CrB-type SrGe: calculated and measured properties

Volume. Calculations give 29.31 Å³/atom with PBE, 27.92 Å³/atom with PET-OMAD-S (machine-learned potential), 27.91 Å³/atom with PBEsol, 28.39 Å³/atom with r2SCAN+rVV10, 28.81 Å³/atom with r2SCAN+SOC and 28.8 Å³/atom with r2SCAN. Measurements give 28.46 Å³/atom (diffraction).